Computed values

[DFT (PBE)] rhombohedral AgLiNbO6Ta (space group R3, No. 146), ε_[0001] = +1%, uniaxial: computed band gap = 2.3 eV
[r²SCAN+SOC] rock-salt GeSe (remark: doubtful: so small a gap may close between the k-points): computed band gap = 0.0 eV [measured: GeSe (orthorhombic, Pnma): band gap 1.1 eV (indirect)]
[DFT-LDA] SnO (space group Pmn21), +2.4% biaxial strain in the (010) plane: computed band gap = 1.4 eV [measured: unstrained SnO (P4/nmm): band gap 0.7 eV (indirect, optical absorption)]
[PBE+D3(BJ)] hexagonal InNbS4 (space group P-6m2, No. 187), ε_biax = +0.8% in the (0001) plane: computed band gap = 0.0 eV
[HSE06 hybrid DFT] cubic FeO6Pb2Ta (space group Fm-3m, No. 225), collinear AFM, moments changing sign from one (001) plane to the next: computed band gap = 2.9 eV
[HSE06@PBE] orthorhombic CdCsSe3Y (space group Cmcm, No. 63): computed band gap = 3.1 eV [measured: optical gap 2.54 eV (for light along the 11.1 Å axis, at an unstated temperature, by optical absorption, on a single crystal)]
[HSE06@PBE] orthorhombic GeMgN2 (space group Pna21, No. 33), biaxially strained by -2.25% in the (001) plane, cell otherwise fixed: computed band gap = 4.3 eV [measured: GeMgN2 (Pna21): band gap 4.28 eV (film, optical transmittance)]
[HSE06@PBE] orthorhombic ordered In0.5Al0.5P0.5As0.5 (space group Pmm2, No. 25), ε_biax = -3% in the (001) plane: computed band gap = 1.5 eV
[DFT (PBEsol)] ordered MoS0.5Se1.5, isolated sheet, +3% uniaxial strain along the shortest lattice vector: computed band gap = 1.5 eV
[r²SCAN+SOC] monoclinic Al6TaW (space group C2/m, No. 12): computed band gap = 0.0 eV
[GW (G₀W₀@PBE)] cubic AsB (space group F-43m, No. 216), constrained to the BP lattice: computed band gap = 1.7 eV [measured: unstrained AsB (cubic (zinc blende), F-43m): band gap 1.82 eV (single crystal, 300 K, UV-visible absorption)]
[DFT-LDA] 2H graphite (C), ε_biax = -0.5% in the (0001) plane: computed band gap = 0.0 eV [measured: unstrained C (graphite, P63/mmc): band gap 0.0 eV (0 K)]
[DFT (PBEsol)] orthorhombic ordered Ca0.5Sr0.5TiO3 (space group Amm2, No. 38), biaxially strained by -3% in the (001) plane, cell otherwise fixed: computed band gap = 2.1 eV
[HSE06 hybrid DFT] trigonal ordered InP0.5Sb0.5 (space group P3m1, No. 156): computed band gap = 0.0 eV
[DFT (PBE)] W2Ru3 (space group I4/mmm): computed band gap = 0.0 eV
[DFT (PBE)] monoclinic Hf2O8TiV (space group P2/m, No. 10), +1.5% shear, axes [001] and [010] (remark: doubtful: the gap is so narrow that the bands may be crossed or inverted): computed band gap = 0.0 eV